Calculated properties

platinum digermanide (Pnnm, orthorhombic) / r2SCAN+SOC / density of states within about 0.4 eV of the Fermi energy 0.367 states/eV per atom
Rh6PtGa (C2/m), neutral Pt vacancy, 32-atom cell / r2SCAN+D3(BJ)-ATM / density of states within about 0.4 eV of the Fermi energy 1.109 states/eV per atom
Hf2TaAu (P4/mmm, tetragonal), (110) surface plane, d_slab = 9.5 Å / hybrid DFT (HSE06) / electron work function 4.17 eV
In2Al2AsSb3 (P1, triclinic) / HSE12s / calculated Eg 0.81 eV
Cd4Hg2SeTe5 (P3m1, trigonal), neutral Te-on-Hg antisite (next to 1 Se and 3 Te), 36-site supercell / hybrid DFT (HSE06) / calculated widest band gap in the vicinity of the Fermi level 0.729 eV / calculated HOMO-LUMO energy gap ΔEHL 0.729 eV
HfSn2Se6 (P-31m), sheet, 2 layers / HSE12s / calculated Eg 1.14 eV
Zr2VTe6 (C2/m, monoclinic) / r2SCAN+D3(BJ) / density of states within about 0.4 eV of the Fermi energy 0.432 states/eV per atom / DOS spin polarization near EF 48.00 % / highest spin magnetic moment among all atomic sites 1.850 μ_B
Mo4S5Se2Te, sheet / HSEsol (remark: doubtful: the step to a band edge, which was taken from another method's bands, may not hold here) / ionization energy 5.82 eV
iron monoboride (Pnma, orthorhombic) / DFT (PBEsol) / a-axis lattice constant 5.320 Å / unit cell dimension b 2.939 Å / lattice parameter c 3.958 Å / crystallographic density Dx 7.155 g/cc / ⟨dNN⟩ 1.955 Å / average distance from Fe to its 7 nearest neighbors 2.120 Å [measured: a = 5.51, b = 2.95, c = 4.06 Å (powder, room-temperature XRD, on the paper's own axes), density 6.7 g/cm³ (orthorhombic)]
MgAu2Ga (P6_3/mmc, hexagonal) / PET-OMat-S (machine-learned potential) / volume per atom 18.7 Å3/atom [measured: volume 17.91 Å³/atom (297 K, diffraction)]
HfZrN2O (I4mm, tetragonal), (100) surface plane, d_slab = 4.0 Å / hybrid DFT (HSE06) / surface formation energy 1.07 J m⁻²
Pt3Ni5 (R3m) / MEAM (force field) / elastic constant C44 67.28 GPa / ν (Hill average) 0.346 / isotropic aggregate VP 4.763 km/s / aggregate shear-wave velocity VS 2.309 km/s / Debye temperature ΘD from the average sound velocity 330.4 K
ordered SrMg0.5Zn0.5 (Fm-3m, cubic), (110) surface plane, d_slab = 5.6 Å / r2SCAN+D3(BJ)-ATM / surface formation energy 0.56 J m⁻²
In3Ga3Se5Te (P3m1), neutral In-on-Ga antisite (site 2 of 3), 48-atom cell, from the pure elements / PBEsol+D3 (remark: doubtful: it includes the strain energy of another functional's geometry) / formation energy 0.05 eV
LaYCrN4 (P2_1/m, monoclinic), (110) surface plane, d_slab = 7.6 Å / MACE-MPA-0 (machine-learned potential) / surface formation energy 1.16 J m⁻²
CuBSe2 (Pna21) / DFT (PBEsol) / volume per atom 16.6 Å3/atom